formula, space group, system, expt., method, remark, result
hafnium zirconium niobium nitride HfZrNbN3, I4mm, +1.6% biaxial strain in the (001) plane, -, PET-MAD-S 1.6 (machine-learned potential), -, V/N 11.9 A^3/atom
ScRh6C2Se2, Pm, +2% biaxial strain in the (010) plane, -, DFT (PBEsol), doubtful, strain energy Es 4.689 meV atom⁻¹
CdI2-type hafnium(IV) selenide, -, +2.4% shear strain between [11-20] and [0001], "unstrained HfSe2 (1T, P-3m1): smallest direct gap 2.02 eV (reflectivity)", DFT (PBE), -, computed minimum direct band gap 1.323 eV
WO3 (tungstia), P1, -, "WO3 (P21/c): smallest direct gap 3.5 eV (direct optical gap, photoelectrochemical)", DFT (PBE), -, computed minimum direct band gap 2.759 eV